Calculations on orthorhombic Mg17Sb4Te11 (space group Imm2) with r2SCAN+rVV10 yield a shear modulus G of 15 GPa and a tensile modulus of 39 GPa.
Calculations on orthorhombic GaAl2N3 (space group Cmc21) with HSE yield a calculated E_g of 4.78 eV. As measured, GaAl2N3 (alloy, P63mc) has a band gap of 4.87 eV (film, optical transmittance and reflectance).